Computed values

[TPSSh] Mg4MnCd3S4Te4 (space group Cm), +4.5% uniaxial strain along [010]: net magnetic moment = 0.31 μB per atom
[DFT (PBEsol)] orthorhombic CoNi3 (space group Pmmn, #59): net magnetic moment = 0.95 μB per atom [experimental value: Co0.25Ni0.75 (alloy, fcc, Fm-3m): saturation moment per atom 0.876 μB (298 K)]
[BEEF-vdW] RuAgF6 (space group P-31c): net magnetic moment = 0.38 μB per atom
[DFT (PBEsol)] tetragonal Ta2Pt9Ni (space group P4/mmm, #123): net magnetic moment = 0.06 μB per atom
[DFT (PBEsol)] orthorhombic Li5MnPt6 (space group Immm, #71), AFM, alternating (001) planes: net magnetic moment = 0.00 μB per atom
[BEEF-vdW] hexagonal Mn2Ge (space group P6_3/mmc, #194), AFM, alternating (11-20) planes: net magnetic moment = 0.00 μB per atom
[DFT (r2SCAN)] tetragonal Co2B (space group I4/mcm, #140): net magnetic moment = 0.88 μB per atom [experimental value: net moment 0.54 μB/atom (at a low temperature, by magnetometry, on a single crystal)]
[HSE12s] triclinic MnPd4Au (space group P-1, #2): net magnetic moment = 0.00 μB per atom
[DFT (PBEsol)] D023 MnPd3: net magnetic moment = 1.14 μB per atom
[hybrid DFT (HSE06)] orthorhombic MnFe3Co2Ni4 (space group Pmm2, #25): net magnetic moment = 2.00 μB per atom
[GAM] hexagonal Nd3Pt2In3 (space group P-62m, #189): net magnetic moment = 1.44 μB per atom
[DFT (PBEsol)] cubic BaFeO3 (space group Pm-3m, #221): net magnetic moment = 0.70 μB per atom [experimental value: saturation moment per atom 0.7 μB (cubic perovskite, powder, in a saturating field, magnetisation)]
[DFT (r2SCAN)] monoclinic PdNi3 (space group C2/m, #12), spin-polarized, FM: net magnetic moment = 0.65 μB per atom [experimental value: Ni0.75Pd0.25 (alloy, Fm-3m): saturation moment per atom 0.59 μB]
[r2SCAN-L] orthorhombic Fe3Pt2PdNi6 (space group Pmm2, #25), external pressure of 7.5 GPa: net magnetic moment = 1.17 μB per atom
[DFT (PBEsol)] hexagonal Gd2O3 (space group P-3m1), +3.6% shear strain between [11-20] and [1-100]: net magnetic moment = 2.80 μB per atom
[AM05] cubic BaSrScFeO6 (space group F-43m, #216) (remark: not the ground state): net magnetic moment = 0.30 μB per atom
[DFT (r2SCAN)] monoclinic Co3Pt7 (space group C2/m, #12): net magnetic moment = 0.93 μB per atom
[HSE03] rhombohedral Co2CrGaO6 (space group R3, #146), biaxial ε∥ = +0.8%, (0001) plane: net magnetic moment = 0.30 μB per atom
[HSE12] orthorhombic RuNb2Cr2N5 (space group Imm2, #44): net magnetic moment = 0.44 μB per atom
[DFT (r2SCAN)] Fe3Co4Ga (space group P4/mmm): net magnetic moment = 1.87 μB per atom
[DFT (r2SCAN)] cubic Mn6FeGaC2 (space group Fm-3m, #225): net magnetic moment = 2.16 μB per atom
[DFT (r2SCAN)] orthorhombic Mn4Fe2InGa (space group Pmmm, #47): net magnetic moment = 2.09 μB per atom
[DFT (PBEsol)] monoclinic Fe6Al2PN (space group C2/m, #12): net magnetic moment = 0.81 μB per atom
[DFT (PBEsol)] tetragonal K2NiCl5 (space group I4mm, #107): net magnetic moment = 0.12 μB per atom